DFT results

We ran DFT (r2SCAN) on Zr30NiIn4CBi18 (space group #157) and found that its average volume per atom is 22.6 Å3/atom.
Measurements on Ba5Ge3 (P4/ncc) find a volume of 37.54 Å³/atom (298 K, diffraction). We ran DFT (r2SCAN) on Ba5Ge3 (space group #140) and found that its average volume per atom is 38.1 Å3/atom.
When BaLaAlHfO6 (space group #216) is calculated with HSEsol, the average volume per atom is 12.3 Å3/atom.
When KZnHTe (space group P63mc) is calculated with r2SCAN+rVV10, the average volume per atom is 24.6 Å3/atom.
When Mg8Ni7Ru2Rh7In8 (space group #115) is calculated with DFT (r2SCAN), the average volume per atom is 15.1 Å3/atom.
We ran DFT (r2SCAN) on Al2NbN4H2 (space group P63/mmc) and found that its average volume per atom is 9.9 Å3/atom.
When RaNbO3 (space group #38) (spin-restricted) is calculated with r2SCAN+rVV10, the average volume per atom is 14.4 Å3/atom.
We ran vdW-DF-cx on TiNb2S6 (space group #164) and found that its average volume per atom is 18.4 Å3/atom.
We ran DFT (r2SCAN) on barium germanate (space group #4) and found that its average volume per atom is 17.7 Å3/atom.
When Sc2Ir3Al9 (space group #15) is calculated with DFT (r2SCAN), the average volume per atom is 15.9 Å3/atom.
We ran DFT (r2SCAN) on ordered Hf0.25Ti0.75 (space group #194) and found that its average volume per atom is 18.6 Å3/atom.
We ran DFT (r2SCAN) on Zn3Ge5Re4O6N10 (space group #8) and found that its average volume per atom is 10.4 Å3/atom.